Simulation summary

Crystal, Space group, Functional, Remark, Result, experiment
ordered In0.5Al1.5O3, No. 146, r²SCAN, -, volume 9.4 Å³ per atom, -
Ni3Si4O12, No. 2, r2SCAN+U, -, formation energy -2.34 eV per atom, -
ordered In0.5Al0.5N, No. 122, DD-RSH-CAM with spin-orbit coupling, -, calculated excess of the least direct gap over the band gap by DD-RSH-CAM 0.00 eV, -
TaGeAs, No. 62, r²SCAN, -, bulk modulus 153 GPa, -
K2Pb2O3, No. 199, r2SCAN+rVV10, -, volume 20.8 Å³ per atom, volume 21.31 Å³/atom (diffraction)
(1 1 0)-oriented Mg2NiF6 surface, No. 136, r²SCAN, -, surface energy 0.76 J/m², -
Ta4Nb4NiBeSi2, No. 125, r²SCAN, -, net magnetic moment 0.00 μB per atom, -
calcium yttrium aluminate, No. 39, r²SCAN, -, bulk modulus 167 GPa, -
chalcopyrite CdSiAs2, I-42d, SCAN, -, net magnetic moment 0.00 μB per atom, -
Co2Ni13, No. 2, r²SCAN, -, largest atomic moment 2.00 μB; magnetisation 0.97 T; size of the spin polarisation at Fermi level 72 %; lead of parallel spins over the best other order 51 meV per magnetic atom, -
RbMgP, No. 129, r²SCAN, -, density 2.91 g/cm³; energy above competing phases -116 meV/atom; cohesive energy 2.73 eV/atom, -
ScInO3, R-3, "HSE06 with spin-orbit coupling where it matters, at 300 K", -, density-of-states mass of the electrons in HSE06 0.45 mₑ, -
(0 0 1)-oriented Zr3Pd4P3 surface, No. 62, r²SCAN, -, surface energy 1.76 J/m², -
Ga7TcSi8O28, P1, r²SCAN, -, bulk modulus 121 GPa, -
Cs3BiO3, No. 198, "an optimally tuned hybrid (PBE-based, with a spin-orbit correction)", -, "calculated excess of the least direct gap over the band gap, by the optimally tuned hybrid 0.00 eV", -
Zr4W3Re5, No. 166, r²SCAN, -, shear modulus 71 GPa; Young's modulus 195 GPa, -
KNi2O4, No. 11, r2SCAN+U, the magnetic order is undecided, net magnetic moment 0.14 μB per atom, -
BeScAlO4, No. 62, HSE06, -, calculated band gap 5.44 eV, -
CuAu5In, No. 11, r²SCAN, -, density 16.03 g/cm³; energy above competing phases 26 meV/atom; cohesive energy 3.39 eV/atom; states at Fermi level 0.27 per eV per atom, -
BaSr2Be2O3Te2, R32, HSE06, -, formation energy -2.50 eV per atom, -
Y2BeB2O7, No. 113, HSE06, -, calculated least direct gap 7.14 eV, -
(0 0 1)-oriented indium(I) tetrafluoroborate surface, No. 62, r2SCAN+rVV10, -, surface energy 0.16 J/m², -
Li2LaSiN3, No. 12, r²SCAN, -, formation energy -1.12 eV per atom, -
YIr3B, No. 221, r²SCAN, -, net magnetic moment 0.00 μB per atom, -